Simulation summary

Within DFT-r2SCAN, Ti8C5 (space group R-3m) is found to have a N(E) within ~0.4 eV of EF of 0.472 states/eV per atom.
orthorhombic Mg4PTe2Br (space group Pmm2, no. 25) was studied in DFT-PBE, where its volume per atom equals 31.5 Å³/atom.
rhombohedral SrSc2SnO6 (space group R32, no. 155) was studied in MACE-MPA-0 (machine-learned potential), where its volume per atom equals 13.4 Å³/atom.
Within DFT-PBE, BiGaO3 (space group P63/mmc) is found to have a conduction-band effective mass of 0.31 m_0.
Within PBE+D3(BJ), monoclinic ordered Sn0.5Ge0.5Se2 (space group P2/m, no. 10) (under uniaxial strain of +1% in the [001] direction) is found to have a volume per atom of 23.8 Å³/atom.
CoPdF4 (space group Cmmm) (+1.5% biaxial strain in the (001) plane) was studied in CHGNet 0.3.0 (machine-learned potential), where its volume per atom equals 13.4 Å³/atom.
tetragonal PbSnO2 (space group P4/nmm, no. 129) (+1.6% equibiaxial strain in (001), other strain components zero) was studied in PBE+D3(BJ), where its mean nearest-neighbour distance equals 2.310 Å, its shortest Pb–X distance (X in the first shell) equals 2.333 Å and its distance from Pb to its farthest first-shell neighbor equals 2.333 Å.
Pb2HgSe3 (space group Immm) was studied in DFT-PBEsol (remark: doubtful: it includes the strain energy of another functional's geometry), where its formation energy per atom equals -0.35 eV per atom.
Ge2BiSb3Te8 (space group R3m) (-0.5% biaxial strain in the (0001) plane) was studied in DFT-PBE, where its N(E) within ~0.4 eV of EF equals 0.405 states/eV per atom, its strain-induced change in total energy equals 0.330 meV per atom and its avg. in-plane stress (+ = tension) equals -0.344 GPa.
rhombohedral InF3 (space group R-3c, no. 167) was studied in SCAN, where its volume per atom equals 14.3 Å³/atom. Experimentally, it has a volume of 15.19 Å³/atom (diffraction).
Ru2CoPtSi8 (space group R-3m) was studied in DFT-PBE, where its formation energy per atom equals -0.36 eV per atom.
Within DFT (LDA), Tl3GeF7 (space group P4/mbm) is found to have a theoretical energy band gap of 3.35 eV.
Within DFT-PBE, hexagonal Ba3SrNb2O9 (space group P63/mmc, no. 194) (under 6 GPa) is found to have a cell parameter a of 5.959 Å, a cell length c of 15.58 Å, a mass per unit volume of 5.750 g cm⁻³, a mean nearest-neighbour distance of 2.148 Å, a shortest Ba–X distance (X in the first shell) of 2.742 Å and a distance from Ba to its farthest first-shell neighbor of 2.997 Å. As measured, Ba3SrNb2O9 (P63/mmc) at ambient pressure has a = 6.064, c = 15.38 Å (diffraction).
scheelite-type NaO4I (space group I41/a, no. 88) (under 12 GPa) was studied in DFT-PBE, where its volume per atom equals 11.9 Å³/atom. In experiments on NaO4I (I41/a) at ambient pressure, the volume is 14.18 Å³/atom (diffraction).
Within DFT-r2SCAN, tetragonal AlCu (space group P4/mmm, no. 123) (+2% isotropic strain within the (110) plane) is found to have a volume per atom of 13.4 Å³/atom. In the lab, unstrained AlCu (C2/m) shows a volume of 14.03 Å³/atom (diffraction).
trigonal ordered Mo0.5W0.5N (space group P3m1, no. 156) was studied in DFT-r2SCAN, where its formation energy per atom equals -0.37 eV per atom.